Calculated properties

r2SCANh predicts that Eu3Sb4S9 (Pnma) has a magnetic moment of 1.31 μB per atom. HSE06+D3 gives Zn3P2S8 (P-4n2) a heat of formation of -0.57 eV per atom. rVV10 gives skutterudite cobalt triantimonide an orientation-averaged shear modulus G of 53.1 GPa, an isotropic modulus of elasticity E of 130 GPa, an isotropic Poisson ratio ν of 0.224, a C11 of 167 GPa, a C12 of 34.1 GPa and a C13 of 34.1 GPa. When it is measured, the shear modulus is 60 GPa (skutterudite, 298 K, 99% dense), the Young's modulus is 148 GPa (ultrasound and nanoindentation) and the Poisson's ratio is 0.23 (skutterudite, 298 K, 99% dense). r2SCAN+rVV10 gives α-germanium(II) selenide (Pnma) a length of lattice vector a of 10.957 angstrom, a lattice parameter b of 3.798 angstrom and a unit cell dimension c of 4.547 angstrom. Experiment gives it a = 10.833, b = 3.836, c = 4.395 Å (orthorhombic alpha-GeSe, single crystal, 250.7 K, Pnma setting, single-crystal XRD, on the paper's own axes). DFT-PBE predicts that dysprosium ferrite orthoferrite (remark: in its own antiferromagnetic order; 4f moments left out) has a magnetic moment of 0.00 μB per atom. DFT-PBE predicts that rock-salt BaSe (Fm-3m) has a C33 of 80.1 GPa, a C44 of 15.7 GPa and a C66 of 15.7 GPa. vdW-DF2 gives α-MoSi2 (I4/mmm) an orientation-averaged shear modulus G of 152 GPa, an isotropic modulus of elasticity E of 347 GPa, an isotropic Poisson ratio ν of 0.141, a C11 of 330 GPa, a C12 of 73.9 GPa and a C13 of 61.0 GPa. In the lab, it shows a shear modulus of 166.5 GPa (tetragonal, about 96% dense, 6.041 g/cc), a Young's modulus of 400 GPa (298 K), a Poisson's ratio of 0.165 (tetragonal), a C11 of 417 GPa, a C12 of 104.2 GPa and a C13 of 83.8 GPa. PET-MAD, harmonic, on a structure that the potential relaxed and DFT didn't gives chalcopyrite silver gallium disulfide (remark: without LO-TO splitting) an ω_max(Γ) of 345 cm⁻¹. In experiments on AgGaS2 (I-42d), the highest zone-centre phonon is 368.3 cm⁻¹ (E(TO) mode). hybrid DFT (HSE06) gives LiCuVO4 (Imma) a static dielectric constant ε_0 of 14.5. Measurements on it find a static permittivity of 7.4 (single crystal, along a, 2 K, linear background of quasi-static polarisation loops). DFT-PBE gives rock-salt SmTe (Fm-3m) (4f electrons in the valence) an atomic volume of 34.3 Å³ per atom. DFT-PBEsol gives antifluorite K2O (Fm-3m) a calculated smallest direct band-gap energy E_g,dir of 2.41 eV. rev-vdW-DF2 gives Ba (Im-3m) a C33 of 12.5 GPa, a C44 of 11.0 GPa and a C66 of 11.0 GPa. As measured, it has a C44 of 10 GPa (bcc). RPBE predicts that defect stannite HgIn2Te4 has a bulk modulus of 17 GPa. Measurements on it find a bulk modulus of 29.9 GPa (defect stannite, single crystal, 77 K or room temperature, ultrasonic pulse superposition). LAK gives olivine-type Cd2GeO4 (Pnma) a calculated bandgap energy of 1.77 eV. Measurements on it find a band gap of 3.15 eV (powder, photoelectrolysis spectra). DFT-PBEsol gives lutecium (P63/mmc) an orientation-averaged shear modulus G of 35.7 GPa, an isotropic modulus of elasticity E of 86.7 GPa, an isotropic Poisson ratio ν of 0.214, a C11 of 99.6 GPa, a C12 of 29.5 GPa and a C13 of 23.6 GPa. Measurements on it find a shear modulus of 27.1 GPa (hcp, 300 K), a Young's modulus of 68.5 GPa (single crystal, Hill average of measured single-crystal constants), a Poisson's ratio of 0.261 (298 K), a C11 of 86.23 GPa (hcp, single crystal, 300 K), a C12 of 32 GPa (hcp, single crystal, 300 K) and a C13 of 28 GPa (hcp, single crystal, 300 K, adiabatic). B3LYP gives strontium (Fm-3m) a length of lattice vector a of 6.079 angstrom. Measurements on it find a = 6.085 Å (α, fcc, 298 K). RPBE predicts that 1T-stannic selenide (P-3m1) (remark: it relaxed far from the starting structure) has a calculated smallest direct band-gap energy E_g,dir of 1.13 eV. When it is measured, the smallest direct gap is 1.62 eV (optical measurement). r2SCAN+U, harmonic predicts that rubidium iron molybdate (P-3m1) (remark: with Born charges and ε∞ in PBEsol+U) has a frequency of the highest optical mode at Γ with LO–TO splitting of 984 cm⁻¹. PBE+D3 gives Heusler Ni2NbGa (Fm-3m) an atomic volume of 13.0 Å³ per atom. r2SCAN+D4 predicts that zinc blende cadmium(II) telluride has a frequency of the highest optical mode at Γ with LO–TO splitting of 165 cm⁻¹ and a wavenumber of the LO mode at the zone centre of 165 cm⁻¹. When CdTe (F-43m) is measured, the zone-centre LO phonon is 169 cm⁻¹ (zincblende). revPBE+D3, Reuss's bound, as under hydrostatic pressure gives delafossite copper(I) chromite a bulk modulus of 131 GPa. In experiments on it, the bulk modulus is 156 GPa (delafossite, rhombohedral, powder, high-pressure XRD). DFT-PBE gives ThOTe (P4/nmm) a heat of formation of -2.61 eV per atom. B3LYP predicts that cubic boron monoarsenide (F-43m) has a calculated bandgap energy of 2.49 eV. When it is measured, the band gap is 1.82 eV (zincblende). DFT-PBEsol predicts that yttrium monoaluminate perovskite has a bulk modulus of 203 GPa. In experiments on it, the bulk modulus is 192 GPa (isothermal equation of state from diffraction to 8.8 GPa). optB88-vdW predicts that Ru2MnGe (Fm-3m) has a heat of formation of -0.21 eV per atom. DFT-PBE predicts that aluminium tribromide (P21/c) (remark: it relaxed far from the starting structure) has a heat of formation of -1.12 eV per atom. In experiments on it, the formation enthalpy is -125.8 kcal/mol (298 K). revPBE+D3 predicts that CsCl-type CsBr (Pm-3m) has a length of lattice vector a of 4.364 angstrom. In experiments on it, a = 4.29 Å (CsCl type). r2SCAN+D3 predicts that galena (lead monosulfide) (Fm-3m) has a static dielectric constant ε_0 of 212.0. As measured, PbS (Fm-3m) has a static permittivity of 169 (298 K). HSEsol gives InSb2S4Cl (C2/m) an atomic volume of 24.0 Å³ per atom. As measured, it has a volume of 24.32 Å³/atom (293 K, diffraction). DFT (LDA) gives γ-lithium aluminium oxide a longitudinal sound velocity of 7.94 km s⁻¹, a transverse acoustic velocity of 4.32 km s⁻¹ and a Debye characteristic temperature of 661 K. Experiment gives LiAlO2 (phase not stated) a Debye temperature of 676 K (calorimetric, low-temperature heat capacity). DFT (r2SCAN) gives LiFePO4 (Pnma) a heat of formation of -2.22 eV per atom. In the lab, LiFePO4 (Pnma) shows a formation enthalpy of -1616 kJ/mol (high-temperature drop calorimetry). mTASK gives strontium hafnium oxide (Pnma) (using the r²SCAN-relaxed structure) a calculated bandgap energy of 5.80 eV. Measurements on SrHfO3 (Pnma) find a band gap of 6.1 eV (film, spectroscopic ellipsometry).